First-principles data

| Compound | Space group | System | Method | Remark | Result |
|---|---|---|---|---|---|
| AsGaTi4 | P-6m2 | - | DFT-r2SCAN | - | V/N 15.6 Å3/atom |
| B2MoO6 | P222_1 | - | DFT-r2SCAN | - | enthalpy of formation -2.29 eV per atom |
| AsCoSr | P2_13 | - | DFT-r2SCAN | - | theoretical band gap Eg 0.62 eV |
| MoSc2Si2 | P4/mbm | - | r²SCAN, quasi-harmonic to first order | - | average linear CTE at 300 K (r2SCAN) 8.3 10⁻⁶/K; average linear thermal expansion coefficient from 300 to 1000 K calculated with r2SCAN 9.1 10⁻⁶/K; r2SCAN Grüneisen parameter γ at 300 K 1.49; (∂P/∂T)_V at 300 K (r2SCAN) 3.20 MPa/K; coefficient of thermal expansion αa in the a direction at 300 K calculated with r2SCAN 7.2 10⁻⁶/K; coefficient of thermal expansion αb in the b direction at 300 K calculated with r2SCAN 7.2 10⁻⁶/K |
| MnSe16W7 | P-6m2 | - | r²SCAN+rVV10 | the magnetic order is undecided | magnetic moment 0.04 μ_B/atom |
| (20-21) MAX-phase GaNTi2 surface | - | - | DFT-r2SCAN | - | γ_surf 1.90 J/m² |
| 2H-Br2La | P6_3/mmc | - | r²SCAN+D4 | - | maximum on-site magnetic moment 0.35 μB; saturation magnetic polarisation Js 0.00 T; FM stabilisation energy against the most favourable competing order -1 meV per magnetic atom |
| Hf9Si10V11 | P4 | pH: 7 | a Pourbaix diagram (r²SCAN, with tabulated energies of ions and oxides) | - | Pourbaix decomposition energy at pH 7 and 1.23 V 8.49 eV per atom; fraction of atoms, not counting oxygen and hydrogen, that pass into solution or the gas phase at pH 7 and a potential of 1.23 V 40 %; volume of oxygen-bearing solid decomposition products relative to the original volume at 1.23 V and pH 7 1.2 |
| AlO6Tm3 | R-3 | - | DFT-r2SCAN | - | V/N 12.4 Å3/atom |
| ordered W0.5Mo0.5Re | Fm-3m | - | DFT (LDA) | - | B0 357 GPa |
| GaIrMg2 | P6_3/mmc | - | r²SCAN+rVV10 | - | B0 107 GPa |
| BaCa7Mn15BeP16 | Cm | (111) surface | DFT-r2SCAN | may be polar | γ_surf 1.03 J/m² |
| GaAl2N3 | Cmc21 | (100) surface | r²SCAN+rVV10 | - | γ_surf 2.46 J/m² |
| O4PtSr3 | Pmma | - | HSEsol | - | theoretical Eg^dir 2.41 eV; theoretical band gap including spin-orbit coupling 2.16 eV; mass density 7.05 g/cm^3; E_compound − E_competing phases 0 meV atom⁻¹ |
| Nb4O5 | P4_2/nmc | - | DFT-r2SCAN | - | equilibrium crystal shape (ECS) elongation 1.05; flatness of the Wulff polyhedron 1; average surface energy γ_avg of the Wulff particle 1.57 J/m²; E_f of a 5 nm nanoparticle -2.253 eV per atom; Wulff shape sphericity Ψ 0.90 |
| Na2AgAuO2 | Fmmm | - | HSEsol | - | V/N 16.7 Å3/atom |
| BiPdO4 | Cmmm | (310) surface | DFT-r2SCAN | - | WF 6.09 eV |
| (100) CsGe2PdRb surface | Pmma | - | r²SCAN+rVV10 | - | γ_surf 0.36 J/m² |
| C3GaNSi3 | R3m | - | G0W0@r²SCAN (with r²SCAN's spin-orbit coupling added) | - | theoretical smallest direct gap from G0W0 with spin-orbit coupling 4.03 eV; theoretical minimum direct gap minus fundamental gap from G0W0 with spin-orbit coupling 1.09 eV |
| ordered AlAs0.5P0.5 | P-4m2 | - | DFT-r2SCAN | - | rigidity modulus 48 GPa; Young's modulus of elasticity 121 GPa |
| MgO30Ti12Zn5 | P1 | - | DFT-r2SCAN | - | V/N 11.5 Å3/atom |
| AlBa3H2NO3 | Pnma | - | DFT-HSE06 | - | theoretical Eg^dir 4.57 eV |
| IrPt6Ge | Fm-3m | (211) surface | DFT-r2SCAN | - | WF 5.19 eV |
| (010) double perovskite AlCa2NbO6 surface | - | - | DFT-r2SCAN | - | γ_surf 1.42 J/m² |